| compound | symmetry | system | theory | remark | result | experiment |
|---|---|---|---|---|---|---|
| VTa$_2$Na$_9$Te$_{12}$ | P3m1, no. 156 | - | PET-MAD-S 1.6 (machine-learned potential) | doubtful: the cell and its end members may not have kept one structure | alloy formation enthalpy from the I-43m parent compounds Na$_3$VTe$_4$ and Na$_3$TaTe$_4$ 0.442 meV per atom | - |
| RhTaSi | Pnma, no. 62 | - | r²SCAN | - | V/N 14.5 Å^3/atom | volume 14.51 Å³/atom (diffraction) |
| Cu$_2$AgLa$_8$ | C2/m, no. 12 | - | HSE06 | doubtful: it includes the strain energy of another functional's geometry | formation enthalpy -0.10 eV per atom | - |
| K3CrO8 | I-42m | Rb substituting for K (12-fold site), 1 in 6 | v2-sregTM | - | net spin magnetization integrated over the cell 1.985 Bohr magnetons; largest local magnetic moment (spin contribution) 1.132 Bohr magnetons | - |
| Mg$_2$B(100) | C2/m, no. 12 | 10.8 Å thin film | HSE06 | - | workfunction 3.49 eV | - |
| Bi3Te2S | P-3m1 | - | HSE06 | - | calculated HOMO-LUMO energy gap ΔE$_{HL}$ 0.017 eV | - |
| Al$_5$NiY | P4/mmm, no. 123 | - | optB88-vdW | - | density of states within about 0.4 eV of the Fermi energy 0.332 states/eV per atom | - |
| K2MgC2O6 | R-3m | Ag substituting for Mg, 1 in 4 | optB86b-vdW | doubtful: the moment doesn't fit the electron count, so bands are partly filled on this k-mesh | net spin magnetization integrated over the cell 0.777 Bohr magnetons; largest local magnetic moment (spin contribution) 0.290 Bohr magnetons | - |